| Formula | Symmetry | Functional | Remark | Result | lab value |
|---|---|---|---|---|---|
| MnCuZnP2 | Pnma | r²SCAN+rVV10 | - | largest local moment 3.50 μB; μ0M 0.00 T; unsigned degree of spin polarisation at EF 0.00 %; lowest energy among non-FM spin configurations, referenced to FM -77 meV per magnetic atom | - |
| O7Sr3 | #193 | r2SCAN | - | largest local moment 0.49 μB; μ0M 0.15 T; unsigned degree of spin polarisation at EF 100 %; lowest energy among non-FM spin configurations, referenced to FM 76 meV per magnetic atom | - |
| Nb5Co3 intermetallic | #123 | r2SCAN | - | largest local moment 1.68 μB; μ0M 0.44 T; unsigned degree of spin polarisation at EF 43 %; lowest energy among non-FM spin configurations, referenced to FM 20.3 meV per magnetic atom | - |
| VCrC (vanadium chromium carbide) | #129 | r2SCAN | - | largest local moment 1.68 μB; μ0M 0.00 T; unsigned degree of spin polarisation at EF 0.00 %; lowest energy among non-FM spin configurations, referenced to FM -125 meV per magnetic atom | - |
| VMn7C (vanadium manganese carbide) | #123 | r2SCAN | - | largest local moment 3.83 μB; μ0M 0.30 T; unsigned degree of spin polarisation at EF 40 % | - |
| Mo2NaO15P3RhTl | #1 | r²SCAN+U | - | largest local moment 0.79 μB; μ0M 0.00 T; lowest energy among non-FM spin configurations, referenced to FM -42.6 meV per magnetic atom | - |
| CaLa2IrO6 | P21/c | r²SCAN+rVV10 | the magnetic order is undecided | largest local moment 0.49 μB; μ0M 0.09 T; lowest energy among non-FM spin configurations, referenced to FM 1 meV per magnetic atom | - |
| BiSc2O5 (bismuth scandium oxide) | #71 | r²SCAN+rVV10 | the magnetic order is undecided | largest local moment 0.18 μB; μ0M 0.00 T; unsigned degree of spin polarisation at EF 0.00 %; lowest energy among non-FM spin configurations, referenced to FM -3 meV per magnetic atom | - |
| Ta2MoO7 (tantalum molybdenum oxide) | #15 | r²SCAN+U+rVV10 | the magnetic order is undecided | largest local moment 1.18 μB; μ0M 0.20 T; lowest energy among non-FM spin configurations, referenced to FM 0.0 meV per magnetic atom | - |
| CoTiW2S6 (cobalt titanium tungsten sulfide) | #59 | r²SCAN+rVV10 | - | largest local moment 1.72 μB; μ0M 0.00 T; unsigned degree of spin polarisation at EF 0.00 %; lowest energy among non-FM spin configurations, referenced to FM -80 meV per magnetic atom | - |
| VTe4 (vanadium telluride) | #124 | r²SCAN+rVV10 | - | largest local moment 1.83 μB; μ0M 0.00 T; lowest energy among non-FM spin configurations, referenced to FM -58 meV per magnetic atom | - |
| manganese orthosilicate olivine | - | r²SCAN+U | - | largest local moment 4.26 μB; μ0M 0.00 T; lowest energy among non-FM spin configurations, referenced to FM -22.9 meV per magnetic atom | ordered moment 4.33 μB (tephroite, single crystal, for Mn, 20 K, M2 site, antiferromagnetic component, in applied magnetic field, polarized neutron diffraction) |
| Co3Ga2 intermetallic | #139 | r²SCAN+rVV10 | the magnetic order is undecided | largest local moment 1.75 μB; μ0M 0.56 T; unsigned degree of spin polarisation at EF 58 %; lowest energy among non-FM spin configurations, referenced to FM 72 meV per magnetic atom | - |
| BaCu2Si2O7 | Pnma | r2SCAN | - | largest local moment 0.65 μB; μ0M 0.00 T; lowest energy among non-FM spin configurations, referenced to FM -31 meV per magnetic atom | ordered moment 0.16 μB (for Cu, neutron diffraction) |
| CuMgMnGaO4 | I-4 | r²SCAN+U | the magnetic order is undecided | largest local moment 4.06 μB; μ0M 0.00 T; lowest energy among non-FM spin configurations, referenced to FM -0.4 meV per magnetic atom | - |
| BaFe4O7 (barium iron oxide) | #59 | r2SCAN | - | largest local moment 3.59 μB; μ0M 0.00 T; lowest energy among non-FM spin configurations, referenced to FM -330 meV per magnetic atom | - |
| B12Cu6O25 | #5 | r²SCANh | the magnetic order is undecided | largest local moment 1.26 μB; μ0M 0.06 T; lowest energy among non-FM spin configurations, referenced to FM -3 meV per magnetic atom | - |
| MnFeCo2 intermetallic | #225 | OFR2 | - | largest local moment 2.97 μB; μ0M 2.32 T; unsigned degree of spin polarisation at EF 77 %; lowest energy among non-FM spin configurations, referenced to FM 207 meV per magnetic atom | - |
| Cu3NiO6 (copper nickel oxide) | #5 | r²SCAN+U | - | largest local moment 1.46 μB; μ0M 0.00 T | - |
| Bi2NiHfO6 (bismuth nickel hafnium oxide) | #14 | r²SCAN+U+rVV10 | the magnetic order is undecided | largest local moment 1.71 μB; lowest energy among non-FM spin configurations, referenced to FM -1 meV per magnetic atom | - |
| Mn2Co3Ir intermetallic | #156 | r2SCAN | - | largest local moment 3.60 μB; μ0M 0.84 T; unsigned degree of spin polarisation at EF 36 %; lowest energy among non-FM spin configurations, referenced to FM -14 meV per magnetic atom | - |
| CaNi5N4 (calcium nickel nitride) | #123 | r2SCAN | - | largest local moment 0.35 μB; μ0M 0.00 T; unsigned degree of spin polarisation at EF 0.00 %; lowest energy among non-FM spin configurations, referenced to FM -5 meV per magnetic atom | - |
| CuBeO2 (copper beryllium oxide) | #92 | r²SCAN+U | - | largest local moment 0.68 μB; μ0M 0.33 T; lowest energy among non-FM spin configurations, referenced to FM 2 meV per magnetic atom | - |
| Cr4P3Sb2 | #4 | r²SCAN+rVV10 | - | largest local moment 2.68 μB; μ0M 0.00 T; unsigned degree of spin polarisation at EF 0.00 % | - |